Compound & Space group & Case & experiment & Method & Calculated band gap [eV] \\
\hline
PtPd$_2$ & P-3m1, No. 164 & - & - & HSE12s & 0.0 \\
La$_2$CdCuSi$_2$ & P-6m2, No. 187 & - & - & WC & 0.0 \\
TiSnPtSe$_6$ & P312, No. 149 & under 6 GPa pressure & - & LDA & 0.0 \\
Zn2Ga2Sn2Bi5Sb & C2 & - & - & v2-sregTM & 0.0 \\
scheelite-type calcium molybdate & I4$_1$/a, No. 88 & - & band gap = 4.76 eV (single crystal, optical absorption edge) & HSE06 & 5.1 \\
HfMoS$_2$Te$_2$ & P-3m1, No. 164 & - & - & PBEsol+DMFT & 0.0 \\
ScLiS2 & R3m & - & - & DD-PBE0+SOC & 2.9 \\
ordered K$_{0.5}$Li$_{0.5}$InSe$_2$ & I-4, No. 82 & - & - & HSE06 & 2.3 \\
HfV$_2$Al$_4$ & I4/mmm, No. 139 & - & - & HSE06 & 0.0 \\
Rb$_2$P$_2$SO$_5$ & Imm2, No. 44 & - & - & HISS & 6.2 \\
SO2Cl2 & Fdd2 & - & - & revTPSS & 4.1 \\
WV3N4 & Pmm2 & - & - & HSE06 & 0.0 \\